First-principles data

Experimentally, YbIn3 (Pm-3m) has a volume of 24.60 Å³/atom (diffraction). Within rev-vdW-DF2, YbIn3 in Pm-3m is found to have a volume per atom of 24.6 Å3/atom.
Experimentally, LiCaAlF6 (P-31c) has a volume of 11.63 Å³/atom (diffraction). LiCAF (LiCAF) was studied in PBE+D3, where its volume per atom equals 11.8 Å3/atom.
In the lab, LuPO4 (I41/amd) shows a volume of 11.40 Å³/atom (diffraction). zircon-type LuPO4 in I41/amd was studied in rev-vdW-DF2, where its volume per atom equals 11.6 Å3/atom.
Experiment gives CrCl3 (P3212) a volume of 22.60 Å³/atom (diffraction). monoclinic chromium(III) chloride (CrCl3) in C2/m was studied in SCAN, where its volume per atom equals 23.2 Å3/atom.
When PbFeO(BO3) (Pnma) is measured, the volume is 12.39 Å³/atom (293 K, diffraction). Within B3LYP, orthorhombic PbFeO(BO3) in Pnma is found to have a volume per atom of 13.3 Å3/atom.
Measurements on KH (Fm-3m) find a volume of 23.15 Å³/atom (diffraction). Within vdW-DF2, B1 potassium hydride is found to have a volume per atom of 22.7 Å3/atom.
Measurements on ScPt (Pm-3m) find a volume of 17.45 Å³/atom (diffraction). B2 ScPt was studied in BEEF-vdW, where its volume per atom equals 18.2 Å3/atom.
Measurements on ZnO (P63mc) find a volume of 11.90 Å³/atom (298 K, diffraction). Within DFT (PBEsol), zincite (zinc oxide) is found to have a volume per atom of 11.8 Å3/atom.
Experimentally, AlI3 (P21/c) has a volume of 41.17 Å³/atom (diffraction). monoclinic aluminum iodide (AlI3) in P21/c was studied in DFT (PBEsol), where its volume per atom equals 41.9 Å3/atom.
In experiments on CaPtO3 (Cmcm), the volume is 11.40 Å³/atom (diffraction). post-perovskite CaPtO3 was studied in optB86b-vdW, where its volume per atom equals 11.5 Å3/atom.
Experimentally, HoRh (Pm-3m) has a volume of 19.44 Å³/atom (diffraction). Within r2SCAN+rVV10, CsCl-type HoRh is found to have a volume per atom of 19.0 Å3/atom.
tetragonal BaC2 in I4/mmm was studied in DFT (LDA), where its volume per atom equals 21.5 Å3/atom.
In the lab, MgSiP2 (I-42d) shows a volume of 20.65 Å³/atom (diffraction). chalcopyrite magnesium silicon phosphide in I-42d was studied in r2SCAN0, where its volume per atom equals 20.6 Å3/atom.
Experimentally, CoGa3 (P42/mnm) has a volume of 15.64 Å³/atom (diffraction). tetragonal CoGa3 in P42/mnm was studied in PBE0, where its volume per atom equals 15.2 Å3/atom.
In experiments on CuSe (P63/mmc), the volume is 19.31 Å³/atom (diffraction). Within rev-vdW-DF2, klockmannite copper(II) selenide is found to have a volume per atom of 20.2 Å3/atom.
Measurements on TlCr5Se8 (C2/m) find a volume of 20.76 Å³/atom (diffraction). Within r2SCAN+D3, pseudo-hollandite TlCr5Se8 (remark: D3 may have made this false) is found to have a volume per atom of 21.3 Å3/atom.